DFT results

1. antifluorite sodium selenide [Fm-3m, No. 225]: DFT-LDA volume 24.6 Å³/atom [observed: volume 26.31 Å³/atom (diffraction)]
2. TaNbC2 [P-6]: PET-MAD-S 1.6 (machine-learned potential) lowest optical phonon at the zone centre (negative if imaginary) 139.3 cm⁻¹
3. LiInHf2O6 [Pmm2, No. 25]: GGA-PBEsol longest distance from O to its first shell of neighbours 2.302 Å
4. ordered Ge0.5Si0.5O2 [P63mc, No. 186], under an applied pressure of 20 GPa: rigid-ion Morse (force field) volume 16.6 Å³/atom
5. hexagonal lanthana [P-3m1, No. 164], ε = +3% along [11-20], all other strain components zero: GGA-PBEsol energy relative to the unstrained cell 8.703 meV/atom, uniaxial stress, positive in tension 5.940 GPa
6. rock-salt niobium monocarbide: WC density of states within about 0.2 eV of the Fermi level 0.371 states/eV per atom, mean Fermi velocity 8.033 10⁵ m/s
7. ordered Ta0.25Nb0.75N [C2, No. 5], C2 configuration, 38% heteroatomic pairs: PET-OMat-S (machine-learned potential) energy relative to the C2 order with 50% unlike pairs 0.388 meV/atom
8. HfGa [P-6m2]: MACE-MPA-0 (machine-learned potential) (remark: without LO-TO splitting) highest zone-center phonon 155 cm-1
9. IrNi3Sn4 [R3m, No. 160]: PET-OMat-S (machine-learned potential) volume 17.5 Å³/atom
10. alpha-cristobalite silica: GGA-PBE formation energy -2.78 eV/atom [observed: formation enthalpy -908.3 kJ/mol (298 K)]
11. YBiTe3 [R3m, No. 160], (0001) biaxial strain, ε = -0.8%: PBE+D3(BJ) lattice constant a 4.289 Å, lattice constant c 30.92 Å, density 6.885 g/cm³, mean distance to the nearest neighbour 3.030 Å, shortest distance from Te to its first shell of neighbours 2.990 Å, longest distance from Te to its first shell of neighbours 3.317 Å [observed: unstrained YBiTe3 (Bi2Te2S type, R-3m): density 6.78 g/cm³ (directly measured density)]
12. LiCaAgAl [F-43m], at 5 GPa: GGA-PBEsol volume 17.7 Å³/atom